formula  symmetry  system  method  result  measured
HfWO4  -  (100) film, approximately 10 Å in thickness, {110}-oriented with respect to the parent tetragonal axes  GGA-PBEsol  unit cell dimension a 3.021 Å; b lattice parameter 6.949 Å; mean NN distance 1.961 Å; thickness d from the bottommost to the topmost atom 9.502 Å  -
hexagonal Zr3O  P6_322  -  r²SCAN  unit cell dimension a 5.652 Å; c 5.197 Å; theoretical density 6.691 g/cm^3; mean NN distance 2.274 Å; Zr–neighbour distance averaged over the 2 closest atoms 2.274 Å  Zr3O (P6322): a = 5.617, c = 5.185 Å (powder, doped, neutron diffraction)
triclinic CaGe2O5  -  sodium-for-germanium substitution (site 1 of 3), 1/8 substitution  HSE  unit cell dimension a 5.610 Å; b lattice parameter 5.477 Å; c 7.285 Å; mean dopant–neighbour distance over the 6 closest atoms 2.281 Å; atomic volume change ΔΩ/Ω0 6.534 %  -
monoclinic hafnium trisulfide  P2_1/m  vanadium-for-hafnium substitution, 1/8 substitution  r2SCAN+D3(BJ)  unit cell dimension a 5.068 Å; b lattice parameter 3.564 Å; c 8.970 Å; mean dopant–neighbour distance over the 8 closest atoms 2.509 Å; atomic volume change ΔΩ/Ω0 -1.446 %  -
corundum-type V2O3  R-3c  In substituting for V, 1 in 16  r²SCAN  unit cell dimension a 5.013 Å; c 14.02 Å; mean dopant–neighbour distance over the 6 closest atoms 2.152 Å; atomic volume change ΔΩ/Ω0 1.610 %  -
hexagonal TaWS2Te2  P-6m2  antimony-for-tellurium substitution, 1/8 substitution  r2SCAN+D3(BJ)  unit cell dimension a 3.395 Å; c 13.21 Å; mean dopant–neighbour distance over the 3 closest atoms 2.780 Å; atomic volume change ΔΩ/Ω0 -0.674 %  -
WMo3Se3Te5  P1  Sb substituting for Te (site 2 of 5), 1 in 10  r2SCAN+rVV10  unit cell dimension a 3.462 Å; b lattice parameter 5.999 Å; c 14.04 Å; mean dopant–neighbour distance over the 3 closest atoms 2.771 Å; atomic volume change ΔΩ/Ω0 -0.844 %  -
Hf2Au3  -  (110) film, ca. 7 Å thick  GGA-PBEsol  unit cell dimension a 4.898 Å; b lattice parameter 15.35 Å; mean NN distance 2.798 Å; thickness d from the bottommost to the topmost atom 5.075 Å  -
RuN2  Pnnm  C substituting for N, 12.5% C  r²SCAN  unit cell dimension a 4.027 Å; b lattice parameter 4.850 Å; c 2.786 Å; mean nearest-neighbor distance dNN of the dopant site 1.305 Å; atomic volume change ΔΩ/Ω0 0.659 %  -
hexagonal hafnium nitride  P6_3/mmc  -  r²SCAN  unit cell dimension a 3.170 Å; c 10.69 Å; theoretical density 13.75 g/cm^3; mean NN distance 2.244 Å; smallest interatomic separation 2.222 Å  HfN (fcc, Fm-3m): density = 13.84 g/cm³ (theoretical density)
cubic Y3Cu3Sb4  I-43d  sulfur-for-antimony substitution, 1/16 substitution  r²SCAN  unit cell dimension a 9.541 Å; mean dopant–neighbour distance over the 3 closest atoms 2.504 Å; atomic volume change ΔΩ/Ω0 -0.820 %  -
orthorhombic ZrPd3Ge2  Pmc2_1  hafnium-for-zirconium substitution, 1/4 substitution  r²SCAN  unit cell dimension a 3.713 Å; b lattice parameter 7.828 Å; c 6.784 Å; mean dopant–neighbour distance over the 13 closest atoms 2.967 Å; atomic volume change ΔΩ/Ω0 -0.244 %  -